orthorhombic Bi2Cd2Ga2In2Mn3Te8 (Pmm2, no. 25) | r²SCAN+rVV10 | ΔEf: -0.35 eV per atom
cubic caesium antimonide, (1 1 1) face | r²SCAN+rVV10 | surface energy: 0.24 J m-2
hexagonal dipotassium oxide (P6_3/mmc, no. 194) | r2SCAN | magnetic moment: 0.00 Bohr magnetons per atom
triclinic B3Ni3Sr (P-1, no. 2) | r2SCAN | ρ_calc: 5.41 g/cm3 | energy relative to competing phases: 62 meV per atom | cohesive energy (E_coh): 5.24 eV per atom | total DOS at the Fermi energy: 0.33 per eV per atom
YCo2Cu2Al (Cmmm) | PBEsol | bulk modulus K: 139 GPa
orthorhombic CrNbO5 (Pnma, no. 62) | r²SCAN+U+rVV10 | magnetic moment: 0.14 Bohr magnetons per atom
monoclinic N5Ta2V (Pm, no. 6) | r2SCAN | atomic volume: 10.8 Å3/atom
trigonal AlCo2LaO5 (P3c1, no. 158) | r²SCAN+U | ρ_calc: 5.86 g/cm3
Li3MnO4 (Pmn21) | r2SCAN (remark: the magnetic order is undecided) | site magnetic moment (max.): 1.48 μB | saturation magnetisation μ_0M_s: 0.00 T | energy of the lowest non-ferromagnetic order relative to the ferromagnetic state: 0.0 meV per magnetic atom
Ba2HgF6 (Cmce) | r2SCAN | ρ_calc: 6.06 g/cm3 | cohesive energy (E_coh): 4.39 eV per atom
orthorhombic lithium aluminium hydride (Pnc2, no. 30), (0 1 0) face | r2SCAN | ionization energy: 6.56 eV
monoclinic ordered Mg0.25Zn0.75S (C2, no. 5) | r2SCAN | atomic volume: 17.8 Å3/atom
tetragonal NbSe8V (P422, no. 89) | r2SCAN | atomic volume: 22.3 Å3/atom
orthorhombic MnCoSi (Pnma), (101) surface | r2SCAN | work function φ: 4.38 eV
monoclinic O6ScTi3 (C2, no. 5) | r²SCAN+U | ρ_calc: 4.11 g/cm3 | energy relative to competing phases: 16 meV per atom
hexagonal CuNaNi3O8 (P6_3/mmc, no. 194) | r²SCAN+U | magnetic moment: 0.00 Bohr magnetons per atom
monoclinic Bi2O5S (Cc, no. 9) | r²SCAN+rVV10 | ρ_calc: 7.89 g/cm3 | energy relative to competing phases: 16 meV per atom | cohesive energy (E_coh): 4.27 eV per atom
hexagonal ordered Nb3Mn3ZnGe0.5Si1.5 (P-6, no. 174), (11-21) face | r2SCAN | surface energy: 2.32 J m-2
CaYFe4Si4 (P4/mmm) | r2SCAN | ρ_calc: 4.93 g/cm3 | energy relative to competing phases: 19 meV per atom | cohesive energy (E_coh): 4.82 eV per atom | total DOS at the Fermi energy: 0.41 per eV per atom
tetragonal tantalum borate (I4_1/amd, no. 141) | HSE06 | ΔEf: -2.80 eV per atom
monoclinic rhodium vanadate (P2/c, no. 13) | r2SCAN | atomic volume: 9.9 Å3/atom
epsilon-iron(III) oxide | r²SCAN+U | site magnetic moment (max.): 3.90 μB | saturation magnetisation μ_0M_s: 0.00 T | energy of the lowest non-ferromagnetic order relative to the ferromagnetic state: -234.4 meV per magnetic atom [expt.: Fe2O3 (Pna21): ordered moment 3.9 μB (nanostructure, for Fe, neutron powder diffraction at 200 K), saturation moment per atom 0.09378 μB (nanostructure, 5 K, SQUID magnetometry)]
Hg3IrO6 (C2/c) | r2SCAN | site magnetic moment (max.): 0.70 μB | saturation magnetisation μ_0M_s: 0.00 T | energy of the lowest non-ferromagnetic order relative to the ferromagnetic state: -59 meV per magnetic atom
tetragonal cadmium germanium nitride (I-42d, no. 122) | r²SCAN+rVV10 | atomic volume: 12.9 Å3/atom